Within SevenNet-l3i5 (machine-learned potential), FePb$_{2}$ (space group Fmmm, #69) is found to have a volume of 22.3 Å³/atom. Within PET-MAD-S 1.6+D3(BJ) (machine-learned potential), As2OSeS (space group P1) (-2.4% biaxial strain in the (010) plane) is found to have a volume of 20.8 Å³/atom. In$_{2}$Ga$_{3}$Sb$_{5}$ (space group I-4m2, #119) was studied in BEEF-vdW, where its volume equals 33.3 Å³/atom. Within DFT (PBEsol), A15 Ta$_{3}$Sb is found to have a volume of 18.0 Å³/atom. In experiments on Ta3Sb (Pm-3n), the volume is 18.24 Å³/atom (diffraction). Within r2SCAN meta-GGA, AgZnAsO4 (space group I-4) (+1.5% biaxial strain in the (001) plane) is found to have a volume of 14.5 Å³/atom. Within DFT (PBEsol), Ta$_{2}$Ru (space group P-3m1, #164) is found to have a volume of 16.0 Å³/atom. BaCuAlSi2 (space group I-4m2) was studied in r2SCAN meta-GGA, where its volume equals 19.8 Å³/atom. V$_{3}$ZnCu (space group I4mm, #107) was studied in r2SCAN+SOC, where its volume equals 13.0 Å³/atom. Within r2SCAN+D3(BJ)-ATM, Sr$_{3}$Zn$_{3}$BiAs$_{2}$H$_{3}$ (space group R3, #146) (at 5 GPa) is found to have a volume of 18.0 Å³/atom. Tl$_{2}$GeSeTe (space group P2$_{1}$/m, #11) was studied in r2SCAN meta-GGA, where its volume equals 31.8 Å³/atom. WRu$_{3}$Ge$_{4}$ (space group R3, #146) was studied in r2SCAN+D3(BJ), where its volume equals 14.4 Å³/atom. Within r2SCAN meta-GGA, V2Zn3 (space group P-1) (remark: doubtful) is found to have a volume of 13.7 Å³/atom. Within rSCAN, KTaAs$_{2}$ (space group I-42d, #122) is found to have a volume of 33.9 Å³/atom. Within r2SCAN+D3(BJ), RuSn$_{2}$ (space group I4/mcm, #140) is found to have a volume of 19.3 Å³/atom. In the lab, it shows a volume of 19.37 Å³/atom (diffraction). Within DFT-LDA, Ta$_{2}$Ir (space group I4/mcm, #140) is found to have a volume of 16.9 Å³/atom. VPd$_{2}$Pt (space group P4/mmm, #123) was studied in r2SCAN meta-GGA, where its volume equals 14.6 Å³/atom.